Task: estimate the DFT (PBEsol) result for ordered Ge0.5Si2.5N4 (Pm) (ε_biax = -2% in the (001) plane).
Answer: longest distance from Ge to its first shell of neighbours 1.822 Å and strain normal to the (001) plane 1.488 %

Q: What does HSE06@PBE give for Ge2OF2 (C2/m) (ε_biax = -1% in the (001) plane)?
A: The computed band gap is 4.00 eV.

Q: What does DFT (PBEsol) give for PbHgSe2 (P3m1)?
A: The density is 7.064 g/cm³, the mean distance to the nearest neighbour is 2.719 Å, the lattice constant a is 4.344 Å, the lattice constant c is 8.136 Å and the mean distance from the Hg site to its 4 nearest neighbours is 2.662 Å.

Q: What does SevenNet-0 (machine-learned potential) give for Ga6N5P (Cm)?
A: The energy of formation is -0.26 eV/atom.

Task: estimate the RPBE result for ZrAlB4 (Pmmm).
Answer: density of states within about 0.2 eV of the Fermi level 0.158 states/eV per atom

Q: What does DFT (PBE) give for MgZnNF (P3m1)?
A: The lowest optical phonon at the zone centre (negative if imaginary) is 112.4 cm⁻¹.

Q: What does MACE-MPA-0 (machine-learned potential) give for GeZnSnO4 (Pmma)?
A: The shear modulus (Hill average) is 44.08 GPa, the Young's modulus (Hill average) is 119.0 GPa, the Poisson's ratio (Hill average) is 0.349, the longitudinal speed of sound in a polycrystal is 5.810 km/s, the transverse speed of sound in a polycrystal is 2.796 km/s and the elastic Debye temperature is 393.1 K.

Q: What does PET-OMat-S (machine-learned potential) give for TaNbMo2Ir4Si4 (Pm) (ε_biax = -2.4% in the (001) plane)?
A: The volume is 14.3 Å³/atom.

Q: What does PET-MAD-S 1.6 (machine-learned potential) give for Ta3V7C6 (P-62m)?
A: The energy of formation is -0.33 eV/atom.

Q: What does rev-vdW-DF2 give for NbWS3Se (P3m1)?
A: The volume is 19.2 Å³/atom.

Q: What does DFT (PBE) give for Sr2NH (R-3m)?
A: The density is 3.926 g/cm³, the mean distance to the nearest neighbour is 2.662 Å, the lattice constant a is 3.825 Å, the lattice constant c is 19.05 Å and the mean distance from the H site to its 6 nearest neighbours is 2.853 Å.

Q: What does rev-vdW-DF2 give for rock-salt PbSe (Fm-3m) (+3% [110] uniaxial strain, lateral dimensions fixed)?
A: The energy relative to the unstrained cell is 6.627 meV/atom and the uniaxial stress, positive in tension is 2.383 GPa.

Task: estimate the DFT (PBE) result for Al3Ni (Pm-3m).
Answer: elastic constant C44 26.17 GPa, Poisson's ratio (Hill average) 0.355, longitudinal speed of sound in a polycrystal 6.263 km/s, transverse speed of sound in a polycrystal 2.971 km/s and elastic Debye temperature 410.6 K

Q: What does DFT (r2SCAN) give for In6PAs5 (P3m1)?
A: The lattice constant a is 4.296 Å, the lattice constant c is 21.02 Å, the density is 5.409 g/cm³ and the mean distance to the nearest neighbour is 2.621 Å.

Q: What does DFT (PBE) give for Mg4SnN4 (P-43m)?
A: The shear modulus (Hill average) is 56.65 GPa, the Young's modulus (Hill average) is 142.8 GPa, the elastic constant C11 is 206.1 GPa, the elastic constant C12 is 46.05 GPa and the elastic constant C44 is 44.83 GPa.

Q: What does DFT-LDA give for MoSeTe (R3m) (sheared by +4.5% between the [1-100] and [0001] axes)?
A: The hole mass (harmonic mean over directions) is 1.056 m_e.

Task: estimate the r2SCAN+rVV10 result for Zr2TiSnS8 (C2/c) (remark: doubtful: it includes the strain energy of another functional's geometry).
Answer: energy relative to the C2/m order with 67% unlike pairs -3.274 meV/atom

Task: estimate the DFT-LDA result for ordered InTe0.5Se0.5 (P4/mmm) (at 3 GPa).
Answer: computed band gap 0.00 eV

Task: estimate the DFT (r2SCAN) result for a sheet of SnSe.
Answer: computed band gap 1.18 eV

Q: What does DFT (PBE) give for Tl2MgZnH6 (Fm-3m) (ε_biax = +0.8% in the (110) plane)?
A: The volume is 13.0 Å³/atom.

Task: estimate the DFT (PBE) result for Si-I.
Answer: volume 20.4 Å³/atom
Experimentally, it has a volume of 20.02 Å³/atom (298 K, diffraction).

Task: estimate the DFT (PBEsol) result for Sr2PbNbO6 (P4/mmm) (remark: without LO-TO splitting).
Answer: top optical phonon 739 cm-1

Task: estimate the MACE-MPA-0 (machine-learned potential) result for PtNiGeSi (Pm).
Answer: volume 14.5 Å³/atom

Q: What does rev-vdW-DF2 give for MnPtGe (P4_2/mmc)?
A: The volume is 17.6 Å³/atom.